First-principles data

Formula & Space group & System & expt. & Method & Remark & Result \\
\hline
LiLaTe2 & P-3m1 & - & - & MGGAC & - & hole mass (harmonic mean over directions) 0.537 m_e \\
La$_3$LuAg$_4$O$_4$ & No. 107 & - & - & PBEsol & - & density of states within about 0.4 eV of the Fermi level 0.232 states/eV per atom \\
Cs$_2$RbRhF$_6$ & No. 148 & - & - & PBEsol & - & calculated smallest direct gap 2.142 eV \\
ordered Ge$_{0.5}$Si$_{0.5}$O$_2$ & No. 65 & - & - & WC & - & volume 8.7 Å³ per atom \\
ZrHf$_2$C$_2$ & No. 71 & - & - & HSE06 & - & calculated band gap 0.00 eV \\
Mg4InGaAs2N8 & Pm & on the lattice of Mg4InGaSb2N8 & - & r2SCAN & - & lowest optical phonon at the zone centre (negative if imaginary) 117.0 cm⁻¹; mean electronic relative permittivity 5.159; long-wavelength refractive index (mean over directions) 2.271 \\
Sr2In3Sn & Cm & - & - & r2SCAN & - & resistivity at 300 K 74.5 μΩ cm \\
Ti$_2$TaAl & No. 225 & - & - & HSE06 & - & calculated band gap 0.00 eV \\
SrAg2Te2 & P-3m1 & - & - & optB88-vdW & - & hole mass (harmonic mean over directions) 0.219 m_e \\
Al$_2$SiTe & No. 122 & - & - & PBEsol & - & hole mass (harmonic mean over directions) 0.244 m_e; shear modulus (Hill average) 29.11 GPa; Young's modulus (Hill average) 74.56 GPa; elastic constant C11 82.57 GPa; elastic constant C12 43.63 GPa \\
Mo$_2$Ag$_2$Cu & No. 107 & uniaxial strain ε = +1.6% along [001] & - & r2SCAN & - & mean transverse strain -0.519 % \\
IrGa$_2$ & No. 71 & - & - & PBEsol & - & formation energy -0.36 eV per atom \\
ordered Y$_2$P$_{0.5}$As$_{0.5}$Bi & No. 10 & - & - & r2SCAN & - & density 6.662 g/cm³; mean distance to the nearest neighbour 2.958 Å; lattice constant a 7.328 Å; lattice constant b 4.234 Å; lattice constant c 7.477 Å; β of the conventional cell 109.1 ° \\
Ca$_2$LaNbO$_6$ & No. 146 & -2% biaxial strain parallel to (0001) & - & r2SCAN & - & calculated smallest direct gap 4.308 eV \\
CaScGe$_2$ & No. 38 & - & - & r2SCAN & - & formation energy -0.73 eV per atom \\
hcp Ir & No. 194 & - & Ir (Fm-3m): shear modulus = 214 GPa, Young's modulus = 524 GPa (bulk value) & PET-OMAD-S (machine-learned potential) & - & shear modulus (Hill average) 178.5 GPa; Young's modulus (Hill average) 459.8 GPa; elastic constant C11 672.9 GPa; elastic constant C12 195.3 GPa; elastic constant C13 226.4 GPa; elastic constant C33 609.1 GPa \\
CuAl$_3$As$_2$Se$_2$ & No. 115 & - & - & PBEsol & - & hole mass (harmonic mean over directions) 0.348 m_e; shear modulus (Hill average) 33.48 GPa; Young's modulus (Hill average) 87.07 GPa; elastic constant C11 128.4 GPa; elastic constant C12 34.03 GPa \\
ordered Nb$_2$Mo$_{0.5}$W$_{0.5}$CN$_2$ & No. 8 & - & - & LDA & - & density of states within about 0.4 eV of the Fermi level 0.207 states/eV per atom; energy of mixing from Nb2WCN2 and Nb2MoCN2 in the Amm2 structure -1.310 meV/atom \\
WRu$_2$Ir & No. 63 & - & - & PBEsol & - & lowest optical phonon at the zone centre (negative if imaginary) 105.6 cm⁻¹; electron-phonon coupling constant λ 0.317; electrons' mean free path at 300 K 9.001 nm \\
ordered SnS$_{0.4}$Se$_{0.4}$Te$_{0.2}$ & No. 160 & - & - & PBEsol & doubtful: differences from other cells or methods may come from unequal k-meshes, smearings or other settings; without LO-TO splitting & highest zone-center phonon frequency 213 cm⁻¹ \\
SrCdO2 & P3121 & - & - & r²SCAN+D4 & doubtful & hole mass (harmonic mean over directions) 3.494 m_e \\
Mg$_3$Hf$_3$Ir$_3$In$_2$Ga & No. 44 & - & - & PBEsol & - & formation energy -0.48 eV per atom \\
B$_2$AsP & No. 160 & 1/1 superlattice & - & PBEsol & - & volume 12.5 Å³ per atom \\
CrMoPt$_8$ & No. 83 & - & - & WC & - & density of states within about 0.2 eV of the Fermi level 1.118 states/eV per atom; spin polarisation near the Fermi level 4.36 %; largest spin moment on one atom 2.188 μB \\
FePtNi10 & C2/m & - & - & MACE-MPA-0 (machine-learned potential) & - & bulk modulus 213 GPa \\
Na7BiO6 & R3 & - & - & r²SCAN+D3(BJ)-ATM & - & mean electron effective mass 0.42 electron masses \\
Ti$_4$RuIrSi$_4$ & No. 12 & - & - & HISS & - & density of states within about 0.4 eV of the Fermi level 0.513 states/eV per atom; shear modulus (Hill average) 107.9 GPa; Young's modulus (Hill average) 275.9 GPa; highest zone-centre vibration of the computed cell 523.1 cm⁻¹; energy of mixing from Ti2IrSi2 and Ti2RuSi2 in the Immm structure 1.389 meV/atom; Poisson's ratio (Hill average) 0.278 \\
MoCuNi$_2$ & No. 119 & - & - & WC & - & density of states within about 0.2 eV of the Fermi level 1.036 states/eV per atom; mean Fermi velocity 2.169 10⁵ m/s \\
AuAg$_2$Sn & No. 123 & - & - & HSE06 & - & lowest optical phonon at the zone centre (negative if imaginary) 62.04 cm⁻¹ \\
ordered CaGa$_2$Se$_{2.5}$S$_{1.5}$ & No. 1 & - & - & PBEsol & - & volume 23.3 Å³ per atom \\
InNbO$_4$ & No. 30 & - & InNbO4 (P2/c): volume = 11.96 Å³/atom (diffraction) & r²SCAN+D3(BJ)-ATM & - & volume 12.1 Å³ per atom \\
K$_2$FeGeTe$_4$ & No. 121 & - & - & LDA & - & volume 29.2 Å³ per atom \\